DFT results

CeHgSn in P63mc / PBE+D3 / magnetic moment: 0.3 Bohr magnetons per atom
Ta₂Cr₃CN₄ in Amm2 / revPBE / magnetic moment: 0.1 Bohr magnetons per atom
ZnFeO₂ in P4/mmm / HSEsol / magnetic moment: 1.0 Bohr magnetons per atom
ScMnGa₃ in P4/mmm / DFT (PBE) / magnetic moment: 0.2 Bohr magnetons per atom
Zr2Mo5CrN8 in P2/m, +3.6% biaxial strain in the (001) plane / DFT (PBEsol) (remark: doubtful) / magnetic moment: 0.1 Bohr magnetons per atom
LaCrGe₃ in P6₃/mmc, -1% biaxial strain in the (0001) plane / r2SCAN+rVV10 / magnetic moment: 0.4 Bohr magnetons per atom; vs observed: unstrained LaCrGe3 (hexagonal, P63/mmc): saturation moment per atom 0.24 μB (magnetization)
CsMnI3 in P63/mmc / r2SCAN+rVV10 / magnetic moment: 0.0 Bohr magnetons per atom
Ag₂NiO₂ in R3̄m / DFT (PBE) / magnetic moment: 0.1 Bohr magnetons per atom
LuMnIn₂Ga₂ in Cmcm / DFT (PBE) / magnetic moment: 0.5 Bohr magnetons per atom
BaFe₂ZrO₆ in P4/mmm / DFT (LDA) / magnetic moment: 0.5 Bohr magnetons per atom
LuZn₄FeO₇ in P6₃/mmc / PBE+U / magnetic moment: 0.4 Bohr magnetons per atom
PdCrO₃ in C2/c / PBE+U / magnetic moment: 0.4 Bohr magnetons per atom
MnVO₄ in P2₁/c, +2.4% biaxial strain in the (010) plane, other dimensions held / WC / magnetic moment: 0.7 Bohr magnetons per atom
Fe₂Co₂PdNi₃ in Pmm2, +3% biaxial strain in the (001) plane, other dimensions held / DFT (PBEsol) / magnetic moment: 1.4 Bohr magnetons per atom
Ni3Fe in R-3m, +0.5% biaxial strain in the (11-20) plane / DFT (PBEsol) / magnetic moment: 1.1 Bohr magnetons per atom; vs observed: unstrained Ni3Fe (Pm-3m): saturation moment per atom 1.183 μB (magnetic induction)
HfV3O8 in Pmm2 / vdW-DF-cx / magnetic moment: 0.2 Bohr magnetons per atom